Computed values

Formula, Space group, System, Theory, Remark, Heat of formation [eV per atom], observed
InTlAlAs3, Cm, -, revTPSS, doubtful: it includes the strain energy of another functional's geometry, -0.13, -
ordered MoSe1.5Te0.5, P-3m1, -, PBE+D3(BJ), -, -0.56, -
SnNb2O6, R3, -, MACE-MPA-0 (machine-learned potential), -, -2.44, -
RbSbP2, Fd-3m, -, DFT-PBE, -, 0.49, -
GeBi2Sb2Te7, P3m1, -, DFT (LDA), doubtful: it includes the strain energy of another functional's geometry, -0.13, -
copper indium disulfide, R3m, -, DFT-r2SCAN, doubtful: it includes the strain energy of another functional's geometry, -0.59, "CuInS2 (I-42d): formation enthalpy -221.7 kJ/mol, or -0.5744 eV/atom"
CuNi4AlSe8, F-43m, -, PET-OMat-S (machine-learned potential), -, -0.33, -
HfCrCSi, R3m, -, PET-OMat-S (machine-learned potential), -, -0.32, -
ordered Hf0.5Ti0.5Si2, Amm2, -, DFT-PBE, -, -0.55, -
Fe3SeO6, P-1, -, PBE+U, -, -1.38, -
Ba2CuS3, P-6, -, DFT (LDA), doubtful: it includes the strain energy of another functional's geometry, -1.12, -
AgBi2, Cmcm, -, PET-OMat-S (machine-learned potential), -, 0.12, -
β-Si3N4, P63/m, -, DFT-PBE, doubtful, -1.09, "formation enthalpy -828 kJ/mol (powder, 298.15 K, fluorine combustion calorimetry)"
Mn2AgZn, P4/mmm, -, PET-OMat-S (machine-learned potential), not the ground state, 0.18, -
antimony(III) sulfide, Pnma, -, r²SCAN+D3(BJ), doubtful: it includes the strain energy of another functional's geometry, -0.37, formation enthalpy -36 kcal/mol (298 K)
Zr6NbN7, R-3m, -, BLYP, doubtful: it includes the strain energy of another functional's geometry, -1.53, -
low cristobalite (silicon dioxide), -, -, DFT-r2SCAN, doubtful: it includes the strain energy of another functional's geometry, -3.05, "formation enthalpy -909 kJ/mol (α-cristobalite, 298 K)"
MnFe6Pt2Co, P4mm, -, PET-OMat-S (machine-learned potential), -, -0.06, -
sudburyite (palladium monoantimonide), P6_3/mmc, input structure in space group P63/mmc, RPBE, -, -0.40, -
ordered W0.75Mo0.25O3, Pmm2, -, DFT-PBE, doubtful: it includes the strain energy of another functional's geometry, -2.09, -
CdZnAsCl, P3m1, -, PBE+D3(BJ), -, -0.27, -
ordered Si0.375Ge0.625, Pmm2, -, LAK, doubtful: it includes the strain energy of another functional's geometry, 0.04, -
NiY2O4, I4/mmm, -, DFT-r2SCAN, -, -2.93, -
HfVS4, P-3m1, -, DFT-PBE, doubtful: it includes the strain energy of another functional's geometry, -1.13, -